Simulation summary

With LAK, we obtain for LaYTl2S4 (P2/m) (+0.8% biaxial strain in the (001) plane) a calculated E_gap of 2.2 eV.

Calculations on 2H-tungsten diselenide (+3% axial strain in the [11-20] direction) with MS-PBEl yield a calculated E_gap of 1.1 eV. In experiments on unstrained WSe2 (2H, P63/mmc), the band gap is 1.2 eV.

Calculations on F2NiO2 (P-1, #2) ([010] axis strained by +2.4%, remaining dimensions unchanged) with MS-B86bl yield a calculated E_gap of 1.0 eV.

Calculations on calcium cadmium oxide (Ca2CdO3) (P-3m1, #164) (same cell size and shape as Ca2MgO3) with GW (G0W0 from r²SCAN) yield a calculated E_gap of 4.7 eV.